Calculated properties

When rock-salt KCl (space group Fm-3m) is calculated with r2SCAN+D4 (remark: without LO-TO splitting), the maximum zone-center phonon frequency (no LO-TO splitting) is 149 cm⁻¹. Experimentally, it has a highest zone-centre phonon of 145.4 cm⁻¹.
We ran optB88-vdW on W3Ta4 (space group R-3m, no. 166) and found that its DOS within ~0.2 eV of EF is 0.901 states/eV per atom.
We ran PET-MAD-S 1.6 (machine-learned potential) on Li2MgZrO4 (space group I-4m2) (+1.6% uniaxial strain along [001], other dimensions held) and found that its softest optical mode frequency at q = 0 (negative if unstable) is -108.9 cm⁻¹.
We ran PET-MAD-S 1.6 (machine-learned potential) on PbMgSe2 (space group P3m1, no. 156) and found that its formation energy is -0.92 eV/atom.
When a free-standing 2D crystal of WMoS4 (+6% uniaxial strain in its plane, at right angles to a shortest lattice vector) is calculated with PET-OMat-S (machine-learned potential) (remark: without LO-TO splitting), the maximum zone-center phonon frequency (no LO-TO splitting) is 435 cm⁻¹.
When CdSnSb2 (space group P3m1) (+3% uniaxial strain along [0001], other dimensions held) is calculated with PBE+rVV10L, the DOS within ~0.2 eV of EF is 0.312 states/eV per atom, the energy difference ΔE with respect to the unstrained lattice is 5.671 meV atom⁻¹ and the σ (uniaxial, tension positive) is 1.763 GPa.
When La2NiZnSb4 (space group P-4m2, no. 115) is calculated with DFT-PBE, the atomic volume is 25.7 Å^3/atom.
We ran revPBE on Pb2HfTaO6 (space group P4/mmm) and found that its DOS within ~0.2 eV of EF is 0.332 states/eV per atom.
We ran DFT (LDA) on bismuth monochloride (BiCl) (space group C2/m, no. 12) and found that its hole conductivity effective mass (directional harmonic mean) is 0.262 mₑ.
We ran DFT-PBEsol on Ag5PS4I2 (space group Amm2, no. 38) and found that its hole conductivity effective mass (directional harmonic mean) is 0.902 mₑ.
When InGaS3 (space group R32, no. 155) is calculated with vdW-DF-cx, the theoretical VBM–CBM gap is 0.41 eV. When InGaS3 (P61) is measured, the band gap is 2.73 eV (imaging spectroscopic ellipsometry).
When Bi3InS3Se3 (space group R3m) is calculated with PET-OMAD-S+D3(BJ) (machine-learned potential), the formation energy is -0.47 eV/atom.